Simulation summary

Ag2Co7Sn3 in P3m1
functional: MACE-MPA-0 (machine-learned potential)
elastic stiffness constant C44: 21.60 GPa

Mn2CoCuSb2 in P-4m2, under biaxial strain of -1.5% in the (100) plane
functional: MACE-MPA-0 (machine-learned potential)
average volume per atom: 17.4 Å3/atom

PdInAl in F-43m
functional: SevenNet-0 (machine-learned potential)
G_VRH: 12.88 GPa
isotropic Young's modulus in the Voigt–Reuss–Hill (VRH) scheme: 36.89 GPa
elastic stiffness constant C11: 108.7 GPa
elastic stiffness constant C12: 82.02 GPa
elastic stiffness constant C44: 12.58 GPa
Voigt-Reuss-Hill Poisson ratio ν_VRH: 0.432

L12 TiCo3 in Pm-3m
functional: PW91
remark: doubtful
DOS near E_F (about ±0.2 eV): 1.021 states/eV per atom
average v_F: 2.630 10⁵ m/s
electron spin polarization in an energy window around E_F: -75.32 %
max. atomic spin moment m_s: 1.093 Bohr magnetons

InAl5P6 in Pmm2
functional: PET-MAD-S 1.6 (machine-learned potential)
average volume per atom: 21.3 Å3/atom

GaAlO3 in Cm, under biaxial strain of -0.8% in the (100) plane
functional: PBEsol
longest O bond length in the first coordination shell: 2.070 Å
relative change in the (100) interplanar spacing: 0.963 %

hexagonal gallium mononitride, under biaxial strain of -1.5% in the (0001) plane
functional: GFN1-xTB (tight binding)
average volume per atom: 12.7 Å3/atom
experiment: unstrained GaN (P63mc): volume 11.52 Å³/atom (diffraction)

CoPtNi2 in Pmmm
functional: PBE
net magnetization: 0.86 μB per atom